Simulation summary

scandium(III) telluride (No. 70) by r2SCAN+rVV10 => volume per atom 29.7 A^3/atom [measured: volume 29.41 Å³/atom (298 K, diffraction)]
LiAlSi2As4 (Pmn21) by r2SCAN meta-GGA => volume per atom 21.7 A^3/atom
S₅TeW₃ (No. 6) by r2SCAN+rVV10 => calculated monolayer E_g,dir − E_g 0.00 eV, depth of the highest occupied state below the vacuum level in an isolated layer 5.59 eV, ΔE_vac across an isolated layer 0.00 eV, calculated bandgap difference ΔE_g (isolated layer minus bulk crystal) 0.85 eV, net magnetic moment per unit area of a freestanding monolayer 0 μB per nm²
AlC₃Ta₂Ti₂ (No. 166) by r2SCAN meta-GGA => net spin moment 0.00 μ_B/atom
scheelite-type sodium perrhenate by r2SCAN meta-GGA => volume per atom 13.8 A^3/atom
B₂CoNiVW(120) slab (No. 31), spin polarisation off by r2SCAN meta-GGA => surface energy per unit area 3.20 J m-2
Te₈V₉ (No. 1) by HSE06 hybrid DFT => calculated band gap E_g 0.27 eV
Al₅O₁₂Sc₃ (No. 230) by the study of doping limits (r2SCAN, against HSE06's band edges) => n-type doping limit below the conduction band minimum -0.12 eV, E_F − E_V at the p-type doping limit 1.24 eV